Task: estimate the r2SCAN+D3(BJ) result for TeAsBr (P6<sub>3</sub>mc).
Answer: lowest optical-branch frequency at the BZ center (negative for an imaginary mode) 22.45 cm⁻¹

Task: estimate the OFR2 result for Zr<sub>6</sub>PtBiSb (P-6).
Answer: average DOS within approximately ±0.4 eV of the Fermi level 0.719 states/eV per atom and enthalpy of mixing ΔH<sub>mix</sub> from the P-62m end members Zr<sub>6</sub>PtSb<sub>2</sub> and Zr<sub>6</sub>PtBi<sub>2</sub> -0.916 meV atom⁻¹

In experiments on InP (F-43m), the volume is 25.27 Å³/atom (diffraction).
Q: What does DFT (r2SCAN) give for InP (P42/mnm)?
A: The average volume per atom is 27.1 Å³/atom.

Q: What does MACE-MPA-0 (machine-learned potential) give for Au2HgSnSeTe3 (Cm) (remark: without LO-TO splitting)?
A: The ω<sub>max</sub>(Γ) is 160 cm⁻¹.

Task: estimate the DFT (r2SCAN) result for TiFeCuIn (F-43m) (remark: not the ground state; doubtful; without LO-TO splitting).
Answer: ω<sub>max</sub>(Γ) 238 cm⁻¹

Task: estimate the DFT (r2SCAN) result for BaZn (Pm-3m).
Answer: bulk resistivity at room temperature 26.3 μΩ cm

Q: What does DFT (r2SCAN) give for Ta<sub>2</sub>CN (P3m1) ((0001) in-plane biaxial strain of -3%, no out-of-plane cell relaxation)?
A: The lowest optical-branch frequency at the BZ center (negative for an imaginary mode) is 73.99 cm⁻¹.

Q: What does DFT (r2SCAN) give for WGe5C6 (C222) (at 12 GPa)?
A: The average volume per atom is 11.7 Å³/atom.